formula; symmetry; system; functional; remark; volume per atom [A^3/atom]; expt.
Ba4N2HCl; #166; -; HSE06 hybrid DFT; -; 25.8; -
Ge5SSeTe3; #8; -; DFT (PBEsol); -; 24.0; -
YZnNS; #166; -; rVV10; -; 18.1; -
Rb3NaCuI5; #44; -; AM05; -; 40.1; -
AlYSn2; #139; -; PET-OMat-S (machine-learned potential); -; 23.9; -
Sr3PBr3; #221; -; PET-OMAD-S+D3(BJ) (machine-learned potential); -; 31.5; -
alpha-SnS; -; -; DFT-LDA; doubtful: it relaxed to a cell whose proportions differ from the given one's by over 8%; 22.7; volume 24.54 Å³/atom (diffraction)
In4LaY; #216; -; mBEEF; -; 26.0; -
NbCu3; #129; -; r2SCAN meta-GGA; -; 13.2; -
BaCoIrCu; #8; -; SevenNet-l3i5 (machine-learned potential); -; 21.0; -
VNi2Si3; #115; -; DFT (PBEsol); -; 13.1; -
MgZr2Sn; #123; -; OFR2; -; 21.3; -
MgAg2GeS4; I-42m; -; HSE06 hybrid DFT; -; 22.6; -
ZrCu2Ni2Ga; #44; under biaxial strain of +0.5% in the (001) plane; PET-OMat-S (machine-learned potential); -; 13.6; -
Hg4Te3Se; #6; -; HSE06+D3(BJ); -; 29.9; -
HgInPS; #160; -; PET-MAD-S 1.6 (machine-learned potential); -; 25.8; -
Ba2Mg3Ge; R-3m; -; r2SCAN meta-GGA; -; 30.1; -
Pb4Se3Te; Imm2; -; MACE-MPA-0 (machine-learned potential); doubtful: it relaxed to a cell whose proportions differ from the given one's by over 8%; 38.3; -
K2GaAlO4; I-4; -; DFT-LDA; -; 14.1; -
In2B2P3As; #115; -; PET-OMAD-S (machine-learned potential); -; 18.0; -
YCu4Zn2; #139; -; r2SCAN+SOC; -; 14.4; -
Ag2Bi2O2SSe; P4mm; -; rVV10; -; 19.3; -
Ba3RaPd2O6; #5; -; HSE06 hybrid DFT; -; 17.7; -
PdPbF6; #148; -; r2SCAN+rVV10; -; 14.7; -